Simulation summary

- triclinic Mo<sub>4</sub>SSe<sub>3</sub>Te<sub>4</sub> in P1, neutral point defect Vac<sub>Mo</sub> (next to 2 S, 2 Se and 2 Te), calculated in a cell of 24 atoms: SCAN+rVV10 calculated ε(lowest unoccupied) − ε(highest occupied) 0.196 eV
- tetragonal CuNi<sub>5</sub>(110) surface in P4/mmm, 5.2 Å thick layer: r2SCAN electronic DOS in a window of about ±0.2 eV centered on the Fermi energy 1.193 states/eV per atom, spin polarization near E<sub>F</sub> -75.98 %, maximum spin magnetic moment on a single atom 0.898 Bohr magnetons
- monoclinic SnGa<sub>3</sub>Pd in P2<sub>1</sub>/m: MS1 electronic DOS in a window of about ±0.2 eV centered on the Fermi energy 0.321 states/eV per atom
- monoclinic AlAg<sub>3</sub> in C2/c: PBEsol electronic DOS in a window of about ±0.2 eV centered on the Fermi energy 0.270 states/eV per atom
- hexagonal PtY<sub>3</sub>Mg<sub>3</sub>Si<sub>2</sub>(10-10) surface in P-62m, 12.4 Å thick layer: HSE06 (remark: doubtful: it includes the strain energy of another functional's geometry) surface energy γ 1.35 J/m²
- tetragonal CoTa<sub>2</sub> in I4/mcm, point defect Au<sub>Co</sub>, 1 of 8 replaced: v2-sregTM electronic DOS in a window of about ±0.4 eV centered on the Fermi energy 0.889 states/eV per atom
- SrPd3P in C2/m, neutral P interstitial, 30-atom cell, from the pure elements: PBEsol formation enthalpy 0.75 eV
- CaAu4Cd2 in I4/mmm, (100) surface, 10.6 Å film: HSE12 workfunction 4.46 eV
- orthorhombic In<sub>5</sub>P<sub>3</sub>S<sub>3</sub> in Pmm2: r2SCAN directionally averaged hole effective mass (harmonic mean) 1.345 m_e, median optical transition energy 4.945 eV
- HfSeHBr in R3m, sheet, 1 layer: HSE06+D3(BJ) (remark: doubtful: it includes the strain energy of another functional's geometry) ΔH<sub>f</sub> -1.25 eV atom⁻¹
- cubic AgIrZrSc in F-43m: PET-MAD-S 1.6 (machine-learned potential) ΔH<sub>f</sub> -0.57 eV atom⁻¹
- monoclinic Cu<sub>2</sub>MgSiSe<sub>3</sub>Te in Cm: r2SCAN volume 23.3 Å³/atom
- hexagonal MoWSSe<sub>3</sub> in P-6m2, point defect Nb<sub>Mo</sub>, 1 of 6 replaced: r2SCAN+rVV10 (remark: doubtful) M<sub>tot</sub> per cell 0.234 Bohr magnetons, maximum spin magnetic moment on a single atom 0.060 Bohr magnetons
- InAl3BAs5 in R3m, Ga substituting for In, 1 in 4: HSE06 calculated max. energy gap near E<sub>F</sub> 0.501 eV, calculated ε(lowest unoccupied) − ε(highest occupied) 0.501 eV
- rhombohedral InZnPS(11-20) surface in R3m, 8.0 Å thick layer: r2SCAN+D3(BJ) VBM depth below vacuum 5.84 eV
- hexagonal Nb<sub>3</sub>S<sub>4</sub> in P6<sub>3</sub>/m, point defect Zr<sub>Nb</sub>, 1 of 12 replaced: SG4 (remark: doubtful: it includes the strain energy of another functional's geometry) energy of substitution -0.87 eV
- rhombohedral Ni<sub>4</sub>Pt<sub>3</sub> in R3m: PET-OMat-S (machine-learned potential) min. optical phonon freq. at Γ (imag. as negative) 40.22 cm⁻¹
- hexagonal InAuZr in P6<sub>3</sub>/mmc, neutral point defect Vac<sub>In</sub>, calculated in a cell of 36 atoms: r2SCAN average outward displacement of the defect's nearest neighbors -0.054 Å, maximum host-atom displacement Δr<sub>max</sub> 0.238 Å
- orthorhombic Pd<sub>6</sub>TiHf<sub>2</sub>Mg<sub>3</sub> in Cmmm: PBEsol mass per unit volume 9.289 g cm⁻³, mean nearest-neighbour distance 2.743 Å, lattice parameter a 4.512 Å, b 13.52 Å, lattice parameter c 6.543 Å, average nearest-neighbor distance around Hf (CN = 8) 2.757 Å
- tetragonal hafnium titanate in I4<sub>1</sub>md: PBEsol bulk modulus K 220 GPa [lab value: HfTiO4 (columbite-type (alpha-PbO2), disordered cations, Pbcn): bulk modulus 147 GPa (ceramic, 300 K, high-pressure x-ray diffraction)]
- hexagonal CuSrAs(11-20) surface in P-6m2, 6.2 Å thick layer: LDA workfunction 3.71 eV
- Ag5AuO4 in C2/m: PBEsol volume 16.0 Å³/atom
- monoclinic AlVO<sub>3</sub>(100) surface in P2<sub>1</sub>/m, 4.9 Å thick layer: r2SCAN (remark: not the ground state) surface energy γ 1.55 J/m²
- TaPd2 in Fmmm: WC electronic DOS in a window of about ±0.4 eV centered on the Fermi energy 0.538 states/eV per atom
- monoclinic Y<sub>2</sub>C<sub>3</sub>N<sub>6</sub> in C2/m, point defect Al<sub>C</sub> (site 1 of 2), 1 of 9 replaced: HSE12 calculated max. energy gap near E<sub>F</sub> 2.608 eV, calculated ε(lowest unoccupied) − ε(highest occupied) 2.608 eV, M<sub>tot</sub> per cell 1 Bohr magnetons, maximum spin magnetic moment on a single atom 0.621 Bohr magnetons
- monoclinic Ga<sub>2</sub>In<sub>6</sub>As<sub>7</sub>Sb in Cm, neutral point defect As<sub>Ga</sub> (site 2 of 2), calculated in a cell of 48 atoms: r2SCAN0 calculated max. energy gap near E<sub>F</sub> 0.377 eV, calculated ε(lowest unoccupied) − ε(highest occupied) 0.377 eV
- monoclinic Zn<sub>2</sub>Rh<sub>4</sub>Sr<sub>3</sub>(110) surface in C2/m, 8.0 Å thick layer: rev-vdW-DF2 electronic DOS in a window of about ±0.2 eV centered on the Fermi energy 0.874 states/eV per atom
- cubic Nb<sub>3</sub>Sb<sub>2</sub>Te<sub>5</sub> in I-43m, point defect Sn<sub>Sb</sub>, 1 of 8 replaced: HSE06 calculated max. energy gap near E<sub>F</sub> 0.850 eV, calculated ε(lowest unoccupied) − ε(highest occupied) 0.067 eV, M<sub>tot</sub> per cell 1 Bohr magnetons, maximum spin magnetic moment on a single atom 0.188 Bohr magnetons
- cubic indium germanate, point defect Sc<sub>In</sub>, 1 of 8 replaced: PBEsol energy of substitution -4.93 eV
- SrMgPt2Sn in I-4m2, (100) surface, 6.5 Å film: HSE06 (remark: doubtful: it includes the strain energy of another functional's geometry) surface energy γ 0.97 J/m²
- Th2NBiO in I-4m2, (100) surface, 4.1 Å film: PBEsol conduction band minimum below the vacuum level 2.28 eV
- AuAgIn in I4mm, (110) surface, 6.7 Å film: OFR2 (remark: doubtful: it includes the strain energy of another functional's geometry) surface energy γ 0.67 J/m²